Computed values

With DFT-HSE06, we obtain for Sr2TiBiO6 (R-3, no. 148) a computed band gap Eg of 0.0 eV.

Calculations on Pb3CdS3Se (R3m, no. 160) with DFT-HSE06 yield a computed band gap Eg of 1.1 eV.

With HSEsol+SOC, we obtain for HfRh4Zn2Si (P4/mmm) a computed band gap Eg of 0.0 eV.

Calculations on Sr2ZrPd3Sb4 (P-4m2) with DFT-HSE06 yield a computed band gap Eg of 0.0 eV.

With DFT-PBEsol, we obtain for Ga4SiC4 (P63mc) (on the lattice of Al4SiC4) a computed band gap Eg of 0.9 eV.

Calculations on K2Sn2O5 (C2/m, no. 12) with DFT-HSE06 yield a computed band gap Eg of 2.9 eV.

Experiment gives Bi2S3 (orthorhombic, Pnma) a band gap of 1.3 eV. With HSEsol, we obtain for Bi2S3 (P31c) a computed band gap Eg of 1.6 eV.

With DFT-HSE06, we obtain for LiAgAlInS4 (I-4, no. 82) (strained +0.75% in shear between [001] and [100]) a computed band gap Eg of 3.0 eV.

Calculations on chalcopyrite MgGeAs2 (pressure: 0.5 GPa) with DD-PBE0 yield a computed band gap Eg of 1.2 eV.

With DFT-HSE06, we obtain for Lu2NBi (P4/nmm, no. 129) (remark: doubtful: the k-points may have missed a band edge, or a crossing of bands) a computed band gap Eg of 0.2 eV.

With CAM-B3LYP, we obtain for ordered K0.25Cs0.75I (Cmmm, no. 65) (at the lattice parameters of KTl3I4) a computed band gap Eg of 7.6 eV.

Calculations on Hf3ScP2 (P-4m2, no. 115) with rSCAN yield a computed band gap Eg of 0.0 eV.

Calculations on C36H32O4 (P-1, no. 2) (pressure: 1 GPa) with rev-vdW-DF2 yield a computed band gap Eg of 3.4 eV.

Calculations on Pb3Sn2Se5 (I4/mmm) with DFT-HSE06 (remark: doubtful: the gap is so narrow that the bands may be crossed or inverted) yield a computed band gap Eg of 0.1 eV.

Calculations on BiInSb2Te6 (Imm2, no. 44) (strained +1.2% in shear between [001] and [010]) with EV93 yield a computed band gap Eg of 0.0 eV.

Calculations on RbMnBi (P4/nmm, no. 129) with DD-RSH-CAM yield a computed band gap Eg of 1.0 eV.

As measured, unstrained Au3Cu (ordered L1_2, Pm-3m) has a band gap of 0 eV (metallic, no gap). With DFT-PBEsol, we obtain for Au3Cu (Pmmn, no. 59) (-1.6% biaxial strain parallel to (001)) a computed band gap Eg of 0.0 eV.

Calculations on NbS (P-6m2) (-0.75% uniaxial strain along [1-100]) with DFT-HSE06 yield a computed band gap Eg of 0.0 eV.

Calculations on Pb2HfSnO6 (Fm-3m) with DFT-PBEsol yield a computed band gap Eg of 2.5 eV.

Calculations on Rb2CsNbO4 (I-42m, no. 121) with PBE0 yield a computed band gap Eg of 5.6 eV.

With DFT-HSE06, we obtain for LuLiO2 (P63/mmc) a computed band gap Eg of 4.5 eV.

With DFT-PBEsol, we obtain for Pt2AgSn4 (R-3m) a computed band gap Eg of 0.0 eV.

Experiment gives Ga2AlN3 (alloy, P63mc) a band gap of 4.09 eV (film, photoluminescence peak). With DD-PBE0, we obtain for Ga2AlN3 (F222) a computed band gap Eg of 3.9 eV.

Calculations on Al4N2AsSb (Pmm2) with sX-LDA yield a computed band gap Eg of 0.0 eV.

With HISS, we obtain for PuB6 (P4/mmm, no. 123) a computed band gap Eg of 0.0 eV.

Calculations on CeNF (R-3m, no. 166) (at the lattice parameters of ThNF) with DFT-HSE06 yield a computed band gap Eg of 2.2 eV.

With DFT-HSE06, we obtain for RuPt (P4/mmm, no. 123) (strained +3.38% in shear between [001] and [100]) a computed band gap Eg of 0.0 eV.

With vdW-DF, we obtain for Au3Cu7 (C2/m, no. 12) a computed band gap Eg of 0.0 eV.

Experimentally, Ca3V2O8 (R3c) has an optical gap of 3.55 eV (powder, UV-vis diffuse reflectance onset). Calculations on Ca3V2O8 (C2/m, no. 12) with DFT-r2SCAN yield a computed band gap Eg of 3.9 eV.

With DFT-HSE06, we obtain for PtTeSe (Pmn21, no. 31) a computed band gap Eg of 0.0 eV.

Calculations on ordered W0.5Mo0.5AsBr (P3m1, no. 156) (+1% biaxial strain parallel to (0001)) with evGW0@PBEsol yield a computed band gap Eg of 0.9 eV.

Calculations on GaSnO3 (P-31m) (on the lattice of AlSnO3) with DFT-r2SCAN yield a computed band gap Eg of 2.6 eV.